{"compound": "ordered Sc0.8Al0.2N", "space_group": "I4/m", "method": "PET-OMAD-S (machine-learned potential)", "shear modulus (Hill average) [GPa]": 158.1, "Young's modulus (Hill average) [GPa]": 378.9, "elastic constant C11 [GPa]": 413.7, "elastic constant C12 [GPa]": 113.3, "elastic constant C13 [GPa]": 106.5, "elastic constant C33 [GPa]": 400.8}
{"compound": "Ti3Ta2NbMo3Al3", "space_group": "Cmm2", "method": "PET-OMAD-S (machine-learned potential)", "transverse speed of sound in a polycrystal [km/s]": 2.938, "elastic Debye temperature [K]": 387.3}
{"compound": "Cs2LiAuF6", "space_group": "I4/mmm", "system": "[110]–[001] shear strain: +2.25%", "method": "r2SCAN+D3(BJ)", "energy relative to the unstrained cell [meV/atom]": 0.510, "shear stress [GPa]": 0.426}
{"compound": "MgGa2SiO6", "space_group": "R3", "method": "PBEsol", "static permittivity": 12}
{"compound": "B2AlP2As", "space_group": "I-4m2", "method": "PET-OMat-S (machine-learned potential)", "bulk modulus [GPa]": 117}
{"compound": "TiPtZn", "space_group": "Cmcm", "method": "rMS-RPBEl", "density of states within about 0.2 eV of the Fermi level [states/eV per atom]": 0.455}
{"compound": "Ta2Se", "space_group": "P4/nmm", "system": "under uniaxial strain of +1.6% in the [100] direction", "method": "r2SCAN-L", "density of states within about 0.2 eV of the Fermi level [states/eV per atom]": 0.600}
{"compound": "TiMnIrSn", "space_group": "F-43m", "method": "HSE12", "mean electron mass [m_e]": 3.84}
{"compound": "2H-WSe2", "space_group": "P6_3/mmc", "system": "under uniaxial strain of +1% in the [11-20] direction", "method": "r2SCAN+D3(BJ)", "lattice constant a [Å]": 3.303, "lattice constant c [Å]": 13.05, "density [g/cm³]": 9.154, "mean distance to the nearest neighbour [Å]": 2.528, "shortest distance from W to its first shell of neighbours [Å]": 2.528, "longest distance from W to its first shell of neighbours [Å]": 2.536, "measured": "unstrained WSe2 (2H hexagonal, P63/mmc): a = 3.282, c = 12.96 Å (quoted from earlier work); unstrained WSe2 (P63/mmc): density 9.32 g/cm³"}
{"compound": "Li3NbO4", "space_group": "I4/mmm", "system": "(110) in-plane biaxial strain of +0.75%", "method": "r2SCAN", "lowest optical phonon at the zone centre (negative if imaginary) [cm⁻¹]": -162.4, "mean electronic relative permittivity": 4.496, "long-wavelength refractive index (mean over directions)": 2.120}
{"compound": "AgSbSe", "space_group": "C2/m", "method": "HSE06", "remark": "doubtful", "calculated smallest direct gap [eV]": 0.536}
{"compound": "In3B2As5", "space_group": "Imm2", "method": "HSEsol", "calculated smallest direct gap [eV]": 0.638, "hole mass (harmonic mean over directions) [m_e]": 0.112}
{"compound": "BaCaBiH", "space_group": "P-6m2", "method": "HSE06", "lattice constant a [Å]": 5.263, "lattice constant c [Å]": 4.926, "density [g/cm³]": 5.444, "mean distance to the nearest neighbour [Å]": 2.751, "mean distance from Bi to its 3 nearest neighbours [Å]": 3.039}
{"compound": "V2Ag3Au5", "space_group": "Amm2", "method": "PBEsol", "remark": "doubtful: the cell and its end members may not have kept one structure", "energy of mixing from VAu4 and VAg4 in the I4/mmm structure [meV/atom]": -14.32}
{"compound": "Cu2Ga3", "space_group": "P-3m1", "system": "+2.25% uniaxial strain along [0001]", "method": "HSE06", "calculated band gap [eV]": 0.0}
{"compound": "Zr2NiPb", "space_group": "P2_1/m", "method": "PBEsol", "lowest optical phonon at the zone centre (negative if imaginary) [cm⁻¹]": 48.54}
{"compound": "Ba2ZrHfO6", "space_group": "Fm-3m", "method": "LDA", "calculated band gap [eV]": 3.2}
{"compound": "CaPdSn", "space_group": "P4/nmm", "method": "SevenNet-l3i5 (machine-learned potential)", "shear modulus (Hill average) [GPa]": 11.45, "Young's modulus (Hill average) [GPa]": 31.37, "elastic constant C11 [GPa]": 60.05, "elastic constant C12 [GPa]": 20.95, "elastic constant C13 [GPa]": 34.68, "elastic constant C33 [GPa]": 68.05}
{"compound": "InGeGaTe3", "space_group": "I4mm", "method": "LDA", "remark": "doubtful: the average over energy may be far from the value at the Fermi level itself, and can even change the other way", "density of states within about 0.2 eV of the Fermi level [states/eV per atom]": 0.398}
{"compound": "NaRb2TeF", "space_group": "P4/mmm", "method": "PBEsol+D3(BJ)", "volume [Å³/atom]": 28}
{"compound": "PtBiTe", "space_group": "Pmn2_1", "method": "PBEsol", "lowest optical phonon at the zone centre (negative if imaginary) [cm⁻¹]": 51.98}
{"compound": "hexagonal WC", "system": "(11-20) in-plane biaxial strain of +3%", "method": "r2SCAN", "density of states within about 0.2 eV of the Fermi level [states/eV per atom]": 0.122, "energy relative to the unstrained cell [meV/atom]": 51.25, "mean in-plane stress, positive in tension [GPa]": 25.30}
{"compound": "Zr5Ni3", "space_group": "P4/mmm", "system": "with the lattice vectors of Ti5Ni3", "method": "HSE06", "density of states within about 0.2 eV of the Fermi level [states/eV per atom]": 0.624}
{"compound": "Sn2AsS", "space_group": "R-3m", "method": "PBEsol", "bulk modulus [GPa]": 67}
{"compound": "Na2SrPbBr6", "space_group": "R3", "method": "DSH", "calculated smallest direct gap [eV]": 6.141}
{"compound": "RbLi2BiBr3Cl3", "space_group": "P1", "system": "(100) in-plane biaxial strain of -0.5%", "method": "HISS", "calculated smallest direct gap [eV]": 4.866}
{"compound": "CsAlH2", "space_group": "Cmcm", "method": "LAK", "mean electron mass [m_e]": 0.32}
{"compound": "ordered Sn0.5Si0.5O2", "space_group": "Cmmm", "method": "r2SCAN+rVV10", "volume [Å³/atom]": 10}
{"compound": "CaNiRuSi2", "space_group": "I-4m2", "system": "with the lattice vectors of CaPdRuSi2", "method": "r2SCAN", "density of states within about 0.2 eV of the Fermi level [states/eV per atom]": 0.441}
{"compound": "ordered In0.5Al0.5P0.25Sb0.75", "space_group": "P3m1", "method": "PBEsol", "elastic Debye temperature [K]": 237.0}
{"compound": "NbCoSi", "space_group": "F-43m", "method": "r2SCAN", "hole mass (harmonic mean over directions) [m_e]": 0.553}
{"compound": "fluorite-type PtAl2", "space_group": "Fm-3m", "system": "+2.25% shear strain between [001] and [110]", "method": "PET-MAD-S 1.6 (machine-learned potential)", "remark": "without LO-TO splitting", "top optical phonon [cm-1]": 286}